compound; symmetry; system; functional; remark; result; experimental value
In₂Ga₃P₅; #160; -; DFT (r2SCAN); -; "density 4.399 g/cc; ⟨d_NN⟩ 2.405 Å; cell parameter a 3.980 Å; lattice constant c 48.99 Å; average distance from the P site to its 4 nearest neighbors 2.443 Å"; -
LaGaO3; Imma; -; DFT (PBEsol); -; "density 7.279 g/cc; ⟨d_NN⟩ 2.055 Å; cell parameter a 5.468 Å; lattice parameter b 7.739 Å; lattice constant c 5.534 Å; shortest interatomic distance involving Ga 1.974 Å"; LaGaO3 (perovskite, Pnma): density 7.208 g/cm³ (from unit-cell volume)
MgZnO2; C2; -; DFT (PBEsol); -; "density 5.290 g/cc; ⟨d_NN⟩ 2.110 Å; cell parameter a 10.40 Å; lattice parameter b 6.002 Å; lattice constant c 5.192 Å; conventional unit-cell parameter β 109.5 °"; -
Sn₃Si₅; #6; -; DFT (r2SCAN); -; "density 4.101 g/cc; ⟨d_NN⟩ 2.438 Å; cell parameter a 5.877 Å; lattice parameter b 4.139 Å; lattice constant c 8.266 Å; conventional unit-cell parameter β 90.22 °"; -
LiAgGeS3; P21; -; DFT (r2SCAN); -; "density 3.697 g/cc; ⟨d_NN⟩ 2.282 Å; cell parameter a 6.769 Å; lattice parameter b 6.288 Å; lattice constant c 6.864 Å; conventional unit-cell parameter β 119.3 °"; -
GePb₉; #160; -; DFT (LDA); -; "density 8.477 g/cc; ⟨d_NN⟩ 2.881 Å; cell parameter a 4.750 Å; lattice constant c 58.26 Å; average distance from the Pb site to its 4 nearest neighbors 2.926 Å"; -
Hf₄S₂Se₃Te₃; #156; -; r2SCAN+rVV10; -; "density 7.284 g/cc; ⟨d_NN⟩ 2.696 Å; cell parameter a 3.707 Å; lattice constant c 26.78 Å; first-shell ⟨d⟩ at the Hf site 2.711 Å"; -
Pb2CrMoO8; I-4m2; -; DFT (r2SCAN); doubtful; "density 5.808 g/cc; ⟨d_NN⟩ 1.857 Å; cell parameter a 7.653 Å; lattice constant c 6.739 Å; average distance from the Pb site to its 8 nearest neighbors 2.616 Å"; -
CsRbZrCl₆; #216; +0.8% [110] uniaxial strain; DFT (PBE); -; "density 2.900 g/cc; ⟨d_NN⟩ 2.765 Å; shortest Cs nearest-neighbour distance 3.748 Å; maximum first-shell bond length around cesium 3.781 Å; mean transverse strain ε_trans -0.211 %"; -
Co₃CdN; #221; -; DFT (PBE); -; "density 8.857 g/cc; ⟨d_NN⟩ 2.082 Å; cell parameter a 3.845 Å; average distance from the Co site to its 2 nearest neighbors 1.923 Å"; a = 3.842 Å (diffraction)
TaTi₃Si₂Ge₂; #47; -; DFT (PBE); -; "density 6.924 g/cc; ⟨d_NN⟩ 2.617 Å; cell parameter a 3.652 Å; lattice parameter b 4.578 Å; lattice constant c 7.545 Å; average distance from the Ta site to its 12 nearest neighbors 2.849 Å"; -
InB2N3; Fmm2; -; r2SCAN+rVV10; -; "density 4.566 g/cc; ⟨d_NN⟩ 1.558 Å; cell parameter a 6.284 Å; lattice parameter b 8.473 Å; lattice constant c 4.876 Å; average distance from the In site to its 3 nearest neighbors 2.031 Å"; -
InGaAl₂As₂Sb₂; #5; -; DFT (PBE); -; "density 4.658 g/cc; ⟨d_NN⟩ 2.579 Å; cell parameter a 8.620 Å; lattice parameter b 12.11 Å; lattice constant c 8.629 Å; conventional unit-cell parameter β 90.04 °"; -
galena (PbS); Fm-3m; started as R3m; DFT (PBEsol); -; "density 7.724 g/cc; ⟨d_NN⟩ 2.952 Å; cell parameter a 5.903 Å; shortest interatomic distance involving Pb 2.952 Å"; density 7500 kg/m³ (cubic, 299 K), a = 5.94 Å (cubic)
Ti2CN; P-6m2; -; DFT (PBEsol); -; "density 4.465 g/cc; ⟨d_NN⟩ 2.034 Å; cell parameter a 3.523 Å; lattice constant c 4.213 Å; average distance from the Ti site to its 4 nearest neighbors 2.052 Å"; -
ZrNb₃Si₄; #6; -; DFT (PBE); -; "density 6.241 g/cc; ⟨d_NN⟩ 2.537 Å; cell parameter a 5.118 Å; lattice parameter b 3.765 Å; lattice constant c 6.660 Å; conventional unit-cell parameter β 90.72 °"; -